* ordered Sr0.5Ca0.5Br [R-3m], +1.5% uniaxial strain along [1-100]: HSE06 hybrid DFT density of states within about 0.2 eV of the Fermi level 0.305 states/eV per atom, mean Fermi velocity 4.666 10⁵ m/s, energy relative to the unstrained cell 0.515 meV/atom, uniaxial stress, positive in tension 0.269 GPa
* 3C-elemental silver, +1% uniaxial strain along [110]: TASK density of states within about 0.2 eV of the Fermi level 0.242 states/eV per atom, mean Fermi velocity 15.72 10⁵ m/s, Drude plasma energy (mean over directions) 9.659 eV, resistivity times mean free path, ρλ (mean over directions) 8.511 10⁻¹⁶ Ω m² [experiment: unstrained Ag (Fm-3m): plasma energy = 9.01 eV (from infrared optical properties)]
* ScZn2Al3 [P6/mmm]: AM05 density of states within about 0.2 eV of the Fermi level 0.461 states/eV per atom
* Pt5Pd [P4/mmm]: r2SCAN meta-GGA density of states within about 0.2 eV of the Fermi level 1.719 states/eV per atom, Drude plasma energy (mean over directions) 7.634 eV, Drude plasma energy (in the basal plane) 7.832 eV, Drude plasma energy (along c) 7.223 eV, resistivity times mean free path, ρλ (mean over directions) 4.349 10⁻¹⁶ Ω m², resistivity times mean free path, ρλ (in the basal plane) 4.045 10⁻¹⁶ Ω m²
* strontium disilicide (SrSi2) [P6_3mc]: optB88-vdW density of states within about 0.2 eV of the Fermi level 0.127 states/eV per atom
* SrAu3Ga2 [P6/mmm]: HSE06 hybrid DFT density of states within about 0.2 eV of the Fermi level 0.381 states/eV per atom
* Hf3C2 [R3m]: DFT (PBEsol) density of states within about 0.2 eV of the Fermi level 0.618 states/eV per atom, Drude plasma energy (mean over directions) 2.783 eV, Drude plasma energy (in the basal plane) 3.080 eV, Drude plasma energy (along c) 2.065 eV, resistivity times mean free path, ρλ (mean over directions) 21.93 10⁻¹⁶ Ω m², resistivity times mean free path, ρλ (in the basal plane) 19.19 10⁻¹⁶ Ω m²
* Cd2PbZnSTe3 [Amm2], on the lattice of Cd2HgZnSTe3: DFT (PBEsol) density of states within about 0.2 eV of the Fermi level 0.271 states/eV per atom
* Ta6O [C2/m], at 15 GPa: r2SCAN meta-GGA density of states within about 0.2 eV of the Fermi level 0.466 states/eV per atom
* Ca2Ni3Sn [R-3m]: HISS+SOC density of states within about 0.2 eV of the Fermi level 0.270 states/eV per atom
* CoTeI [Pmmn], +0.8% uniaxial strain along [100]: SCAN density of states within about 0.2 eV of the Fermi level 0.308 states/eV per atom
* Rh3Pd [I4/mmm]: HSE06 hybrid DFT density of states within about 0.2 eV of the Fermi level 1.086 states/eV per atom, mean Fermi velocity 4.156 10⁵ m/s
* NbAu3 [P4/nmm]: DFT (PBEsol) density of states within about 0.2 eV of the Fermi level 0.725 states/eV per atom
* lanthanum monoxide (LaO) [I-43m]: DFT (PBEsol) density of states within about 0.2 eV of the Fermi level 0.740 states/eV per atom
* Ag3SeF2 [Immm]: HISS (remark: doubtful: it relaxed to a cell whose proportions differ from the given one's by over 8%) density of states within about 0.2 eV of the Fermi level 0.164 states/eV per atom
* L12 ZrIr3 [Pm-3m]: r²SCAN+SOC density of states within about 0.2 eV of the Fermi level 0.662 states/eV per atom
* MnHgSeTe [P3m1]: DFT-LDA (remark: not the ground state) density of states within about 0.2 eV of the Fermi level 0.189 states/eV per atom, spin polarisation near the Fermi level -52.77 %, largest spin moment on one atom 4.176 μB
* Ti2S [P-3m1]: optB88-vdW density of states within about 0.2 eV of the Fermi level 0.497 states/eV per atom
* Fe4Pt5 [I4/mmm]: HISS density of states within about 0.2 eV of the Fermi level 0.248 states/eV per atom, spin polarisation near the Fermi level -31.88 %, largest spin moment on one atom 3.580 μB
* ScZrV2Bi2 [I4mm], on the lattice of ScZrV2Sb2: HSE12s density of states within about 0.2 eV of the Fermi level 0.454 states/eV per atom
* rhombohedral Bi [R-3m], +0.8% biaxial strain in the (11-20) plane: mBEEF density of states within about 0.2 eV of the Fermi level 0.084 states/eV per atom, energy relative to the unstrained cell -0.073 meV/atom, mean in-plane stress, positive in tension 0.512 GPa
* LuAuGe [P6_3mc], +2% uniaxial strain along [1-100], other dimensions held: optB88-vdW density of states within about 0.2 eV of the Fermi level 0.178 states/eV per atom
* Ti2MoZn3 [P4/mmm]: r2SCAN meta-GGA density of states within about 0.2 eV of the Fermi level 0.767 states/eV per atom, Drude plasma energy (mean over directions) 4.622 eV, Drude plasma energy (in the basal plane) 5.188 eV, Drude plasma energy (along c) 3.203 eV, resistivity times mean free path, ρλ (mean over directions) 10.33 10⁻¹⁶ Ω m², resistivity times mean free path, ρλ (in the basal plane) 8.399 10⁻¹⁶ Ω m²
* Zr2RuIn [P4/mmm], at 4 GPa: r2SCAN meta-GGA density of states within about 0.2 eV of the Fermi level 0.738 states/eV per atom, mean Fermi velocity 2.973 10⁵ m/s